Simulation summary

1. LiAgAl2Se4 (No. 121), [110], [001] shear strain component = +5.4%: DD-RSH-CAM theoretical minimum direct band gap 3.133 eV
2. Rb3AuI2 (No. 139): LDA theoretical minimum direct band gap 2.892 eV
3. InAl2NAs2 (No. 119), +1% (001) biaxial strain: HSE06 theoretical minimum direct band gap 0.469 eV
4. BaSrS2O8 (No. 148): HISS+SOC theoretical minimum direct band gap 8.956 eV, harmonic mean of the directional hole effective masses 2.311 m₀, Voigt–Reuss–Hill shear modulus 22.66 GPa, VRH Young's modulus 58.57 GPa, elastic stiffness coefficient c11 80.73 GPa, elastic stiffness coefficient c12 37.77 GPa
5. BaLa2SnO6 (No. 146), under uniaxial strain of +3% in the [0001] direction: RS-DDH theoretical minimum direct band gap 5.679 eV
6. CsAu (No. 225): HSE06 theoretical minimum direct band gap 2.659 eV
7. Cu2CdSnSTe3 (No. 8), external pressure of 1 GPa: HISS+SOC theoretical minimum direct band gap 1.091 eV
8. AlN (Fm-3m), at 5 GPa: AM05 theoretical minimum direct band gap 5.886 eV [experimental value: AlN (F-43m): smallest direct gap = 5.93 eV (film, spectroscopic ellipsometry)]
9. SrPtAs2O8 (No. 12), lattice fixed to that of BaPtAs2O8: r²SCAN theoretical minimum direct band gap 2.057 eV
10. Mg2SeTe (No. 166), -2.4% (0001) biaxial strain: GLLB-SC theoretical minimum direct band gap 2.494 eV
11. Na2BrI (R-3m): RS-DDH theoretical minimum direct band gap 5.422 eV
12. AlVO4 (No. 13): TPSSh theoretical minimum direct band gap 2.432 eV
13. NaAlS2 (I-4m2): DSH theoretical minimum direct band gap 4.754 eV
14. LaBi2O4Br (P4/mmm): DD-r2SCANH theoretical minimum direct band gap 3.386 eV
15. HgMg3Te4 (No. 38): CAM-B3LYP theoretical minimum direct band gap 4.244 eV
16. CH2N4 (No. 1), external pressure of 4 GPa: HISS theoretical minimum direct band gap 7.118 eV
17. MgCd3SeTe2S (Pm): HSE06 theoretical minimum direct band gap 1.227 eV
18. GeSi5 (No. 44), under uniaxial strain of -2.25% in the [010] direction: HSE06 theoretical minimum direct band gap 1.606 eV
19. SrCa3Ge2O8 (No. 6), lattice fixed to that of SrCa3Sn2O8: GGA-PBEsol theoretical minimum direct band gap 2.333 eV
20. KAgSnF6 (No. 149): SCAN0 theoretical minimum direct band gap 5.470 eV
21. Sr2AlNbO6 (No. 225), +1% (110) biaxial strain, out-of-plane dimension fixed: GGA-PBEsol theoretical minimum direct band gap 2.985 eV
22. CoSbS4 (No. 12), lattice fixed to that of CoAsS4: HSEsol theoretical minimum direct band gap 1.790 eV
23. BN (No. 216), under uniaxial strain of -0.5% in the [111] direction: HSE06 theoretical minimum direct band gap 10.47 eV [experimental value: BN (hexagonal (layered), P63/mmc): smallest direct gap = 6.42 eV (film, 300 K, photocurrent excitation spectroscopy)]
24. Ti2Pd2GeSi (No. 160), +1.2% (0001) biaxial strain: HSE06 theoretical minimum direct band gap 1.604 eV
25. NaBiSSe (No. 160): r2SCAN+D3(BJ) theoretical minimum direct band gap 1.765 eV
26. Sr3Ca2Bi2O2 (No. 115): HSE06 theoretical minimum direct band gap 1.194 eV
27. Pb2TeCl2 (No. 164): HSE06 theoretical minimum direct band gap 2.076 eV
28. Al5P3As2 (No. 119): GGA-PBEsol theoretical minimum direct band gap 1.494 eV
29. AlNbO4 (P2/c), +2% biaxial strain in the (100) plane, other dimensions held: GW (G₀W₀@PBEsol) theoretical minimum direct band gap 4.969 eV
30. Pb3CdSe2Te2 (No. 160): HSE06 theoretical minimum direct band gap 1.105 eV
31. SiO2 (No. 72), under uniaxial strain of -1.2% in the [100] direction: r2SCAN+D4 theoretical minimum direct band gap 6.656 eV [experimental value: unstrained SiO2 (P42/mnm): optical gap = 8.75 eV (single crystal, 290 K, optical absorption threshold)]
32. ScAl2N3 (I-4m2), +2% uniaxial strain along [001], other dimensions held: HSE06 theoretical minimum direct band gap 3.589 eV